tetragonal SmRh₂InBi [No. 107] | DFT-r2SCAN (remark: doubtful: it includes the strain energy of another functional's geometry) | enthalpy of formation: -0.5 eV atom⁻¹
B3NSb2 [P3m1] | PET-OMAD-S (machine-learned potential) | enthalpy of formation: 0.7 eV atom⁻¹
tetragonal VTaC₂ [No. 123] | PW91 | enthalpy of formation: -0.6 eV atom⁻¹
Ga2CS [P3m1] | PET-OMat-S (machine-learned potential) | enthalpy of formation: 0.0 eV atom⁻¹
rhombohedral NiPt [No. 166] | DFT-r2SCAN (remark: doubtful: it includes the strain energy of another functional's geometry) | enthalpy of formation: 0.0 eV atom⁻¹; vs experiment: NiPt (P4/mmm): formation enthalpy -19 kJ/mol (298 K, calorimetry)
tetragonal CaMgHf₂P₄ [No. 123] | MACE-MPA-0 (machine-learned potential) | enthalpy of formation: -1.0 eV atom⁻¹
tetragonal ScTaO₄ [No. 115] | DFT-PBEsol | enthalpy of formation: -3.2 eV atom⁻¹
orthorhombic TaNbMo₂P₄ [No. 25] | MACE-MPA-0 (machine-learned potential) | enthalpy of formation: -0.8 eV atom⁻¹
Pb2Si3C2Ge3 [R3m] | DFT-r2SCAN | enthalpy of formation: 0.5 eV atom⁻¹
LiPd7 [Fm-3m] | DFT-PBE | enthalpy of formation: -0.2 eV atom⁻¹
trigonal Al₂B₂N₃P [No. 156] | PET-OMAD-S (machine-learned potential) (remark: doubtful: it includes the strain energy of another functional's geometry) | enthalpy of formation: -0.7 eV atom⁻¹
monoclinic Y₄AsO₄Cl [No. 12] | RPBE (remark: doubtful: it includes the strain energy of another functional's geometry) | enthalpy of formation: -2.9 eV atom⁻¹
Fe5Co4Ni [P4/mmm] | DFT-PBE (remark: doubtful: it includes the strain energy of another functional's geometry) | enthalpy of formation: 0.0 eV atom⁻¹
AuCu3Sn4 [P-6m2] | PET-OMAD-S (machine-learned potential) | enthalpy of formation: -0.1 eV atom⁻¹
PbCd3Se2Te2 [Cm] | MACE-MPA-0 (machine-learned potential) | enthalpy of formation: -0.5 eV atom⁻¹
rhombohedral Mn₂Se₃ [No. 148] | AM05 (remark: doubtful: it includes the strain energy of another functional's geometry) | enthalpy of formation: -0.4 eV atom⁻¹